Formula; Space group; observed; Functional; Volume [Å³ per atom]
C15 Os₂U; -; volume = 17.68 Å³/atom (diffraction); r²SCAN; 18
orthorhombic ordered Hf₀.₅Zr₀.₂₅Ti₀.₂₅H; Cmmm; -; r²SCAN; 12
AlV₄C₃ MAX phase; -; -; r²SCAN; 10
ScFe2P; Fm-3m; -; r2SCAN+rVV10; 11
KBa2H2I3; I4/mmm; -; r²SCAN; 35
YSbBr6; C2; -; HSE06+D3; 33
perovskite CoMgH₃; -; -; r²SCAN; 7
hexagonal Pd₂RhMg₃Sc₃; P6̄2m; -; r²SCAN; 19
hexagonal Tl₂TeO₃ (thallium(I) tellurite); P6₃; Tl2TeO3 (Pban): volume = 20.17 Å³/atom (298 K, diffraction); HSE; 26
orthorhombic La₂SiO₄Te; Pbcm; -; r²SCAN; 17
cubic CuLa₃Cl₃; Pm3̄m; -; r2SCAN+rVV10; 29
monoclinic HgPO₃Cl; P2₁; -; r2SCAN+rVV10; 17
Ca2TiSi3O10; P-1; -; r²SCAN; 11
NaInSnTe4; I-4; -; r2SCAN+rVV10; 38
orthorhombic Te₂SeO₇; Pmn2₁; -; r2SCAN+D4; 15
tetragonal Sn₂Pb; I4₁/amd; -; r²SCAN; 38
rhombohedral Zr₃GeO₇; R3m; -; r²SCAN; 12
MgPt; P4/mmm; -; r²SCAN; 15
hexagonal PdBaTe; P6̄m2; -; r2SCAN+rVV10; 29
orthorhombic CdKI₃; Cmcm; -; vdW-DF3-opt2; 36
Cd(OH)2; P-3m1; Cd(OH)2 (Cm): volume = 9.85 Å³/atom (diffraction); r²SCAN; 10
orthorhombic Al₄BaTe₇; Pmn2₁; -; r²SCAN; 35
hexagonal Nb₆Ba₃Si₄O₂₆; P6̄2m; volume = 14.04 Å³/atom (diffraction); r²SCAN; 14
tetragonal ScLaGe; I4/mmm; -; r2SCAN+rVV10; 26
tetragonal Fe₂CaSi₂; I4/mmm; -; r²SCAN; 16
trigonal Cd₂CaN₂; P3̄m1; -; r²SCAN; 15
tetragonal ordered K₀.₅Na₀.₅GaAl; P4mm; -; r²SCAN; 25
Pd5AlI2; I4/mmm; volume = 20.07 Å³/atom (diffraction); rev-vdW-DF2; 20
orthorhombic CdBaTe₂; Pnma; -; r2SCAN+rVV10; 37
NbTe4I; C2/m; -; r2SCAN+D4; 35
monoclinic PbRaF₄; Cm; -; HSE; 20
cubic BiHgMgNa; F4̄3m; -; r²SCAN; 25